First-principles data

Experiment gives CuGaSe2 (I-42d) a band gap of 1.68 eV (chalcopyrite). According to LDA, chalcopyrite CGSe (space group I-42d) has a calculated smallest direct gap of 0.202 eV. Experimentally, Sb2SeTe2 (R-3m) has a band gap of 0.34 eV (296 K, optical transmission). According to HSEsol, Sb2SeTe2 (space group R3m) has a calculated smallest direct gap of 0.287 eV. According to PW91, Pb2SnSSe2 (space group P3m1) has a calculated smallest direct gap of 0.173 eV. Measurements on bulk Bi2Te3 (R-3m) find a smallest direct gap of 0.18 eV. At the r²SCAN+D3(BJ) level, a 2D sheet of dibismuth tritelluride (Bi2Te3) (space group R-3m) (1-layer-thick film) shows a calculated smallest direct gap of 1.483 eV. According to PBEsol, a (001) slab of scandium gallium nitride Sc2GaN3 (space group I4/mmm) (t_film = 6.6 Å) has a calculated smallest direct gap of 0.888 eV. According to PBE, Mg3Zn2HgO6 (space group C2) has a calculated smallest direct gap of 0.979 eV. Experiment gives bulk C (diamond, Fd-3m) a smallest direct gap of 7.4 eV (298 K). At the r²SCAN+D4 level, a (10-10) slab of hexagonal diamond (carbon) (10.8 Å film with H-terminated surfaces) shows a calculated smallest direct gap of 2.466 eV. When GaSb (P63mc) is measured, the band gap is 0.84 eV (nanostructure, monochromated valence EELS onset). According to PBEsol, the (10-10) surface of wurtzite GaSb (space group P63mc) (3.7 Å film) has a calculated smallest direct gap of 1.540 eV.